B3LYP predicts that Au3Y (space group Pmmn) has a mean atomic volume of 21.2 Å^3/atom. G0W0 and the Wannier-Mott model, for the lowest exciton, which may be dark or indirect gives BaHgS2 (space group Pmc21) (on the r2SCAN+rVV10 structure) (remark: with the binding by the Wannier–Mott model) a theoretical optical energy gap of 2.12 eV. LDA gives alpha-tetraphosphorus trisulfide a mean atomic volume of 21.8 Å^3/atom. As measured, it has a volume of 24.29 Å³/atom (diffraction). PET-OMATPES (a learned potential that was trained on r²SCAN), at its own relaxed structure and not DFT's gives scheelite-type lead tungsten oxide a formation energy per atom of -2.04 eV per atom. In experiments on it, the formation enthalpy is -1121 kJ/mol (298 K). RPBE gives inverse spinel diiron nickel tetraoxide (space group Imma) a formation energy per atom of -1.05 eV per atom. In experiments on NiFe2O4 (trevorite, Fd-3m), the formation enthalpy is -1070.5 kJ/mol (298 K). r2SCAN gives scheelite-type calcium molybdenum oxide (space group I41/a) (remark: the highest of several in any direction) a wavenumber of the LO mode at the zone centre of 916 cm^-1. revPBE+D3 predicts that BaTi4O9 (BT4) (space group Pmmn) has a mean atomic volume of 12.5 Å^3/atom. LDA gives chalcopyrite zinc germanium diphosphide (space group I-42d) a modulus of elasticity in shear (isotropic) of 54.5 GPa, an effective isotropic Young modulus Y of 136 GPa, an isotropic Poisson ratio ν of 0.246, a C11 of 139 GPa, a C12 of 63.6 GPa and a C13 of 64.3 GPa. r2SCAN predicts that hexagonal close-packed elemental thallium has a bulk modulus K of 32 GPa. In experiments on Tl (P63/mmc), the bulk modulus is 36.4 GPa (isothermal). vdW-DF2 gives OsO4 (osmium tetraoxide) (space group C2/c) a formation energy per atom of -1.29 eV per atom. When OsO4 (C2/c) is measured, the formation enthalpy is -93.6 kcal/mol (298 K). rev-vdW-DF2 gives Cd4As2Br3 (space group Pa-3) a theoretical bandgap of 0.93 eV. vdW-DF2 predicts that alpha-manganic oxide (space group Pbca) has a lattice constant a of 9.656 Å, a cell length b of 9.657 Å and a lattice constant c of 9.653 Å. Experimentally, Mn2O3 (Pbca) has a = 9.408, b = 9.449, c = 9.374 Å (2 K, neutron powder diffraction, on the paper's own axes).